DFT results

At the r²SCAN level, La8Sb3I8 in P-3m1 shows a volume per atom of 42.2 Å³ per atom.
At the r²SCAN level, RbKCN2 in No. 164 shows a volume per atom of 24.0 Å³ per atom.
According to r2SCAN+rVV10, LuCl3 in No. 167 has a volume per atom of 26.1 Å³ per atom.
At the r²SCAN level, Ag2BaPbSe4 in I222 shows a volume per atom of 29.2 Å³ per atom.
According to r2SCAN+U, Ba2FeVO5 in No. 107 has a volume per atom of 14.5 Å³ per atom.
According to r²SCAN, Co3O4 in No. 51 has a volume per atom of 9.3 Å³ per atom. In experiments on Co3O4 (Fd-3m), the volume is 9.43 Å³/atom (296 K, diffraction).
According to r2SCAN+U, ZnVP2O7 in P21/c has a volume per atom of 11.2 Å³ per atom.
At the r²SCAN level, CaSO4 in No. 88 shows a volume per atom of 11.4 Å³ per atom. When CaSO4 (Cmcm) is measured, the volume is 12.73 Å³/atom (diffraction).
At the LDA level, HgTe in No. 216 shows a volume per atom of 33.3 Å³ per atom. When it is measured, the volume is 34.01 Å³/atom (diffraction).
According to r²SCAN, Lu2ScTl3 in No. 65 has a volume per atom of 24.4 Å³ per atom.
At the r²SCAN level, CsCo2F6 in Fd-3m shows a volume per atom of 15.2 Å³ per atom.
At the r²SCAN level, Mn2Rh4AlGe in No. 129 shows a volume per atom of 13.6 Å³ per atom.
At the r²SCAN level, Os2MnSi in No. 225 shows a volume per atom of 12.9 Å³ per atom.
At the r²SCAN level, KICl2 in No. 38 shows a volume per atom of 39.1 Å³ per atom. When KICl2 (P21/c) is measured, the volume is 33.47 Å³/atom (diffraction).
According to r²SCAN, Na2Au2Si in No. 43 has a volume per atom of 22.4 Å³ per atom.
According to r2SCAN+U, Cs4Fe3O6(O2)3 in P-1 has a volume per atom of 19.9 Å³ per atom.